Computed values

cubic CsSnI3 (space group #221) by PBE0 => theoretical energy band gap 1.38 eV
Hf3Se5Te, ultrathin sheet, in-plane strain: +1.2%, biaxial by PW91 => theoretical energy band gap 0.40 eV
WAsI (space group #187), pressurized to 1 GPa by DFT-PBE => theoretical energy band gap 0.00 eV
Mn2FeTe3 (space group R32), -1.5% biaxial strain in the (0001) plane by DFT-r2SCAN => theoretical energy band gap 0.00 eV
BiSb3Se6 (space group #160) by r2SCAN+D3(BJ) (remark: doubtful: so small a gap may close between the k-points) => theoretical energy band gap 0.03 eV
WZ InP by LAK => theoretical energy band gap 1.38 eV; vs experiment: InP (P63mc): band gap 1.42 eV (nanostructure, 300 K, photoluminescence)
La2Lu2N3F3 (space group #6), biaxially strained by +2% in the (001) plane, cell otherwise fixed by HSEsol => theoretical energy band gap 2.15 eV
NbVN2 (space group #40) by DFT-r2SCAN => theoretical energy band gap 0.00 eV
WNbGe2Si2 (space group #38) by DFT-r2SCAN => theoretical energy band gap 0.00 eV
ordered In0.5Sc0.5N (space group #156), uniaxial strain ε = +2% along [1-100] by GW (G₀W₀@LDA) => theoretical energy band gap 2.19 eV
NaLiTaVO6 (space group #146), +2.4% equibiaxial strain in (11-20) by WC => theoretical energy band gap 2.12 eV
rock-salt InN (space group #225) by DFT-r2SCAN => theoretical energy band gap 0.43 eV; vs experiment: InN (P63mc): band gap 0.69 eV
ordered PbS0.5Se0.5 (space group #166), strained +4.5% in shear between [1-100] and [0001] by RPBE => theoretical energy band gap 0.58 eV; vs experiment: unstrained PbS0.5Se0.5 (alloy, Fm-3m): band gap 0.33 eV (300 K)
LaAu (space group #221) by r2SCAN+rVV10 => theoretical energy band gap 0.00 eV
wurtzite AlSb by DFT-HSE06 => theoretical energy band gap 1.73 eV; vs experiment: AlSb (F-43m): band gap 1.68 eV (27 K)
WSeTe (space group #164), +1% equibiaxial strain in (0001) by HSE06@PBE => theoretical energy band gap 1.04 eV